First-principles data

Compound & Space group & System & Functional & Remark & Result & expt. \\
\hline
cubic CrNbN$_2$ & Fd$\bar{3}$m & - & WC & - & average DOS within approximately ±0.4 eV of the Fermi level 0.509 states/eV per atom; spin polarisation near the Fermi level 13.26 %; highest spin magnetic moment among all atomic sites 2.092 μB & - \\
hexagonal Hf$_3$Cu$_4$Ge$_2$ & P$\bar{6}$2m & - & DFT-LDA & - & volume 14.7 Å³ per atom & - \\
orthorhombic Ti$_3$Nb$_2$WN$_6$ & Cmmm & - & PET-OMat-S (machine-learned potential) & - & arithmetic mean of the Voigt and Reuss shear moduli 99.51 GPa; Young's modulus (Voigt–Reuss–Hill average) 266.4 GPa & - \\
rhombohedral NbZrCN & R3m & - & DFT (PBEsol) & - & average DOS within approximately ±0.2 eV of the Fermi level 0.328 states/eV per atom; avg. Fermi velocity v$_F$ 6.791 10⁵ m/s & - \\
hexagonal Mn$_2$SeTe & P$\bar{6}$m2 & - & PET-OMat-S (machine-learned potential) & without LO-TO splitting & ω$_{max}$(Γ) 161 cm^-1 & - \\
trigonal MoNiP$_2$ & P$\bar{3}$m1 & -1.6% biaxial strain in the (0001) plane & DFT (PBEsol) & - & volume 12.9 Å³ per atom & - \\
tetragonal Cu$_9$InSnSb & P4mm & - & MACE-MPA-0 (machine-learned potential) & without LO-TO splitting & ω$_{max}$(Γ) 182 cm^-1 & - \\
MgGeP2 & I-42d & - & DFT (PBEsol) & - & directionally averaged hole effective mass (harmonic mean) 0.267 m0 & - \\
YScGa2N4 & R-3m & - & rVV10 & doubtful: it includes the strain energy of another functional's geometry & E$_f$ -0.89 eV atom⁻¹ & - \\
trigonal SnSiGe$_2$ & P3m1 & P3m1 order with 33% unlike pairs & SevenNet-0 (machine-learned potential) & - & E$_f$ 0.06 eV atom⁻¹ & - \\
trigonal BaSr$_2$Hf$_3$O$_9$ & P$\bar{3}$m1 & - & SevenNet-l3i5 (machine-learned potential) & - & volume 14.4 Å³ per atom & - \\
hexagonal Pt$_3$Ni$_3$GeSi$_2$ & P$\bar{6}$ & - & PET-OMat-S (machine-learned potential) & - & E$_f$ -0.55 eV atom⁻¹ & - \\
Tl2Ga2S3Se & Pm & - & DFT (PBE) & doubtful & directionally averaged hole effective mass (harmonic mean) 1.534 m0 & - \\
monoclinic In$_2$Ge$_2$O$_7$ & - & - & revPBE & - & volume 14.0 Å³ per atom & volume 12.54 Å³/atom (diffraction) \\
HfZrS$_4$ & - & sheet, +2% biaxial strain in its plane & HSE06@PBE & - & calculated direct band gap 2.340 eV & - \\
wurtzite GaP & - & +4.5% biaxial strain in the (11-20) plane, other dimensions held & DFT-LDA & - & calculated direct band gap 0.728 eV & GaP (wurtzite, P63mc): band gap 2.13 eV (nanostructure, 4 K) \\
orthorhombic Zr$_2$Mo$_2$InTe$_8$ & Imm2 & -0.5% biaxial strain in the (001) plane & MACE-MPA-0 (machine-learned potential) & - & volume 28.6 Å³ per atom & - \\
orthorhombic Sn$_2$GeSi$_7$ & Imm2 & - & DFT (PBEsol) & - & E$_f$ 0.10 eV atom⁻¹ & - \\
Sn$_2$Pt$_2$S$_4$Te$_3$Se & - & sheet & DFT (PBE) & doubtful: the gap is so narrow that the bands may be crossed or inverted & calculated direct band gap 0.101 eV & - \\
orthorhombic NbW$_2$Mo & Cmm2 & -2% biaxial strain in the (010) plane & PET-MAD-S 1.6 (machine-learned potential) & - & volume 16.0 Å³ per atom & - \\
hexagonal Au$_2$Bi & P6$_3$/mmc & at 0.5 GPa & r2SCAN meta-GGA & - & average DOS within approximately ±0.2 eV of the Fermi level 0.348 states/eV per atom & - \\
trigonal Zr$_3$CN$_2$ & P$\bar{3}$m1 & -1% biaxial strain in the (0001) plane & DFT (PBEsol) & - & average DOS within approximately ±0.2 eV of the Fermi level 0.295 states/eV per atom; energy relative to the unstrained structure 4.025 meV per atom; mean in-plane stress σ$_∥$ (positive = tensile) -5.104 GPa & - \\
orthorhombic TiSiO$_4$ & Cmmm & - & DFT (PBEsol) & - & E$_f$ -2.93 eV atom⁻¹ & - \\
BaSr2Sn3O9 & P-3m1 & - & LAK & doubtful: it includes the strain energy of another functional's geometry & E$_f$ -2.52 eV atom⁻¹ & - \\